DFT results

PBEsol gives VNbO4 [No. 65] a magnetic moment per atom of 0.30 μ_B/atom.

Experimentally, unstrained CoPd (alloy, Fm-3m) has a saturation moment per atom of 1.165 μB (magnetic induction). PBEsol predicts that CoPd [No. 6] (+4.5% shear strain between [001] and [010]) has a magnetic moment per atom of 1.07 μ_B/atom.

r2SCAN predicts that hexagonal BaVS3 [P63/mmc] has a magnetic moment per atom of 0.20 μ_B/atom.

LDA gives a sheet of VSnSe4 (+2% uniaxial strain along a shortest lattice vector) a magnetic moment per atom of 0.00 μ_B/atom.

r2SCAN predicts that Cu3Au-type MnZn3 (on the lattice of VZn3) has a magnetic moment per atom of 0.80 μ_B/atom.

RPBE gives MnRhNiGe [F-43m] (on the lattice of MnRhNiSn) a magnetic moment per atom of 1.19 μ_B/atom.

PBEsol predicts that MnCoAgSn [No. 216] (-0.8% uniaxial strain along [111]) has a magnetic moment per atom of 1.05 μ_B/atom.

Measurements on CoFe (Pm-3m) find a saturation moment per atom of 2.4 μB (nearly complete atomic order). r2SCAN predicts that CsCl-type CoFe has a magnetic moment per atom of 2.43 μ_B/atom.

PBEsol gives Pb2RuTaO6 [No. 25] a magnetic moment per atom of 0.06 μ_B/atom.

PBE+U predicts that Rb2VGe3O9 [No. 176] has a magnetic moment per atom of 0.00 μ_B/atom.

Measurements on unstrained Fe0.75Pt0.25 (alloy, Fm-3m) find a saturation moment per atom of 2.27 μB (experiment). TPSS gives L12 Fe3Pt [Pm-3m] (+1% uniaxial strain along [001]) a magnetic moment per atom of 2.08 μ_B/atom.

r²SCAN+rVV10 gives BaSrHfRuO6 [No. 216] a magnetic moment per atom of 0.20 μ_B/atom.

In experiments on Ni (fcc, Fm-3m), the saturation moment per atom is 0.604 μB (0 K). PBEsol gives hcp Ni (started as hcp) a magnetic moment per atom of 0.61 μ_B/atom.

PBE gives Co2PtNi [No. 12] (+2.4% biaxial strain in the (001) plane) a magnetic moment per atom of 1.11 μ_B/atom.

PBEsol predicts that CuCo2Ni [No. 156] (on the lattice of IrCo2Ni) has a magnetic moment per atom of 1.01 μ_B/atom.

PBE+U predicts that Na2CoVF7 [No. 12] has a magnetic moment per atom of 0.27 μ_B/atom.

HSE06 gives Tl2VCS [No. 187] a magnetic moment per atom of 0.20 μ_B/atom.

PW91 gives NiWO4 [P2/c] (+0.75% biaxial strain in the (001) plane) a magnetic moment per atom of 0.33 μ_B/atom.

r2SCAN gives MoFe2Al [No. 139] (-1.5% biaxial strain in the (001) plane) a magnetic moment per atom of 0.00 μ_B/atom.

TPSS predicts that VSeTe [No. 164] (on the lattice of MoSeTe) has a magnetic moment per atom of 0.30 μ_B/atom.

PBEsol predicts that NdIr3B2 [No. 191] (+2.4% uniaxial strain along [11-20]) has a magnetic moment per atom of 0.56 μ_B/atom.

PBE gives FeAgSi2 [No. 31] (at 6 GPa) a magnetic moment per atom of 0.25 μ_B/atom.

PBEsol gives CoPtCu [P3m1] (on the lattice of CoAgCu) a magnetic moment per atom of 0.00 μ_B/atom.

PBEsol predicts that IrCo2Ga3 [No. 123] has a magnetic moment per atom of 0.09 μ_B/atom.